Task: estimate the PET-OMAD-S (machine-learned potential) result for Mg2HgS3 [Cc].
Answer: cell volume per atom 23.3 Å³ per atom

Q: What does r²SCAN give for Na3Ba2CaP2Sb [No. 38]?
A: The softest optical mode frequency at q = 0 (negative if unstable) is 61.49 cm-1, the ⟨ε∞⟩ is 7.699 and the long-wavelength index of refraction (isotropic average) is 2.775.

Task: estimate the PET-OMat-S (machine-learned potential) result for Gd2Mn2Si5Ge [No. 38].
Answer: cell volume per atom 16.9 Å³ per atom

Task: estimate the r²SCAN result for TiSe [P63/mmc] (+1% uniaxial strain along [0001]).
Answer: cell volume per atom 17.2 Å³ per atom
When unstrained TiSe (P63/mmc) is measured, the volume is 17.06 Å³/atom (diffraction).

Q: What does HSE give for InAu2Sb [No. 166] (+2.4% strain applied along the [1-100] axis) (remark: without LO-TO splitting)?
A: The ω_max(Γ) is 123 cm-1.

Task: estimate the PET-OMat-S (machine-learned potential) result for Sc3NiCu2 [No. 123].
Answer: Hill-averaged shear modulus GH 35.92 GPa, Young's modulus (Voigt–Reuss–Hill average) 95.48 GPa, single-crystal elastic constant C11 126.5 GPa, single-crystal elastic constant C12 76.40 GPa, single-crystal elastic constant C13 77.62 GPa and single-crystal elastic constant C33 122.0 GPa

Q: What does TM give for fct CoPt (-2% strain applied along the [001] axis)?
A: The average DOS within approximately ±0.2 eV of the Fermi level is 0.898 states/eV per atom, the ⟨vF⟩ is 4.215 10⁵ m/s, the spin polarisation of the electronic states near the Fermi level is -56.43 %, the maximum spin magnetic moment on a single atom is 1.934 μ_B, the strain energy Es is 3.931 meV/atom and the tension-positive uniaxial stress is -4.625 GPa.
When CoPt (P4/mmm) is measured, the ordered moment is 1.7 μB (for Co, on a powder).

Q: What does r2SCAN+rVV10 give for Hf3WSe5Te3 [P3m1]?
A: The softest optical mode frequency at q = 0 (negative if unstable) is 15.21 cm-1.

Q: What does OFR2 give for Sr2CdO3 [No. 44]?
A: The cell volume per atom is 15.7 Å³ per atom.

Task: estimate the r2SCAN+SOC result for Ru4PdSi5 [No. 123].
Answer: average DOS within approximately ±0.2 eV of the Fermi level 0.182 states/eV per atom

Task: estimate the r2SCAN+rVV10 result for Ta2AgPdAl2 [No. 12].
Answer: E_f -0.23 eV per atom

Q: What does HSE give for ZnHfO3 [No. 161]?
A: The theoretical minimum vertical band gap is 5.423 eV and the directionally averaged hole effective mass (harmonic mean) is 2.441 mₑ.

Task: estimate the GGA-PBEsol result for Na2AgSn [No. 216].
Answer: E_f -0.14 eV per atom

Task: estimate the PET-OMat-S+D3(BJ) (machine-learned potential) result for ZnAl2Se4 [I-42m].
Answer: cell volume per atom 23.4 Å³ per atom
Experimentally, ZnAl2Se4 (I-4) has a volume of 23.58 Å³/atom (diffraction).

Task: estimate the MS0 result for YSi2TaO8 [No. 119].
Answer: E_f -3.11 eV per atom

Q: What does GGA-PBEsol give for Ga3BP3Sb [Amm2]?
A: The E_f is -0.19 eV per atom.

Task: estimate the HSE result for CdHgZn2S4 [P-42m] (+5.4% shear strain between [110] and [001]) (remark: without LO-TO splitting).
Answer: ω_max(Γ) 306 cm-1

Q: What does GGA-PBEsol give for Ba2PbSiSe6 [No. 5] (remark: doubtful: the gap is so narrow that the bands may be inverted)?
A: The directionally averaged hole effective mass (harmonic mean) is 0.857 mₑ.

Task: estimate the r²SCAN result for BaSrBiF [No. 129] (remark: doubtful).
Answer: ⟨ε∞⟩ 6.511 and long-wavelength index of refraction (isotropic average) 2.552

Q: What does LDA give for Ge2Sn3 [No. 160] (remark: without LO-TO splitting)?
A: The ω_max(Γ) is 232 cm-1.

Task: estimate the GGA-PBEsol result for Y5AsSb4 [I4/mmm].
Answer: B0 68 GPa

Task: estimate the LDA result for YHOSe [No. 11].
Answer: cell volume per atom 15.6 Å³ per atom

Task: estimate the PET-MAD-S 1.6 (machine-learned potential) result for ZrCoBi [F-43m] (-2% uniaxial strain along [110]).
Answer: average lattice thermal conductivity at 300 K 15.50 W/(m·K) and average κL at 300 K (isotopically pure) 15.75 W/(m·K)
When unstrained ZrCoBi (F-43m) is measured, the thermal conductivity is 9 W/(m K) (polycrystal, 295 K, less the electrons' part).

Task: estimate the HSE result for CrAuSe4 [P2/m].
Answer: maximum spin magnetic moment on a single atom 3.131 μ_B